Calculated properties

L12 Cu3Ag in Pm-3m by N12-SX => calculated electronic band gap 0.0 eV
MnP-type MoAs in Pnma, +6.75% shear strain between [001] and [010] by HSE06 => calculated electronic band gap 0.0 eV
C6H8B2O4 in P-1, -1.2% (010) biaxial strain by N12-SX => calculated electronic band gap 4.3 eV
cubic CaSiO3 perovskite in Pm-3m, -4.5% uniaxial strain along [001], other dimensions held by PET-OMat-S (machine-learned potential) => strain energy Es 23.52 meV/atom, applied uniaxial stress (σ > 0 for tension) -19.14 GPa
C5H5BrClN in Pca2_1, external pressure of 0.5 GPa by PBEsol+D3 (remark: doubtful) => directionally averaged hole effective mass (harmonic mean) 4.378 m₀
Li2SnF6 (lithium hexafluorostannate) in R3 by PBEsol+D3 => electron effective mass 0.86 m₀
MgYPd4SnPb in C2/m, at 5 GPa by PET-OMat-S (machine-learned potential) => average volume per atom 18 Å³ per atom
epsilon-bismuth oxide in Pccn, -1% [100] uniaxial strain by SevenNet-0+D3(BJ) (machine-learned potential) => average volume per atom 17 Å³ per atom [measured: unstrained Bi2O3 (Pccn): volume 17.62 Å³/atom (293 K, diffraction)]
C2H6Hg in P21/c, at 2 GPa by r2SCAN+rVV10 (remark: doubtful) => directionally averaged hole effective mass (harmonic mean) 1.820 m₀
Zn2Ag2F7 in C2/m by HSE06 (remark: doubtful: the average over energy may be far from the value at the Fermi level itself, and can even change the other way) => D(E) averaged from about 0.4 eV below to about 0.4 eV above EF 0.261 states/eV per atom
ZrMn6Ge6 in P6/mmm, spins 120° order by rVV10 => net magnetic moment μ 0.0 μB/atom
SnNbHfS6 in P312 by r2SCAN+D3(BJ) => cell parameter a 6.292 Å, unit-cell parameter c 5.770 Å, mass density 4.890 g/cm^3, average nearest-neighbor distance 2.499 Å